DFT results

[SevenNet-l3i5 (machine-learned potential)] monoclinic PbSi3C2Ge2 (Pm) (remark: doubtful: it relaxed to a cell whose proportions differ from the given one's by over 8%): cell volume per atom = 18 A^3/atom
[MACE-MPA-0 (machine-learned potential)] hexagonal ordered Ta0.5Nb0.5InSe2 (P-6m2): cell volume per atom = 24 A^3/atom
[PET-OMAD-S+D3(BJ) (machine-learned potential)] monoclinic Sb2SeTe2 (C2/m), (001) plane strained biaxially by +0.5%: cell volume per atom = 28 A^3/atom; vs experiment: unstrained Sb2SeTe2 (R-3m): volume = 30.32 Å³/atom (302 K, diffraction)
[PBE] monoclinic CoFe (C2/m), +3% strain applied along the [010] axis: cell volume per atom = 12 A^3/atom; vs experiment: unstrained CoFe (Pm-3m): volume = 11.66 Å³/atom (diffraction)
[PET-MAD-S 1.6 (machine-learned potential)] monoclinic Ga5AlN6 (Cm): cell volume per atom = 11 A^3/atom
[PBE+D3(BJ)] monoclinic TaIrS4 (P2/m): cell volume per atom = 18 A^3/atom
[PET-OMat-S (machine-learned potential)] monoclinic sodium chromite (C2/m), (001) plane strained biaxially by +3%: cell volume per atom = 11 A^3/atom
[PBE] rhombohedral ordered Sn0.25Si0.75O2 (R3m), 1.5 GPa: cell volume per atom = 20 A^3/atom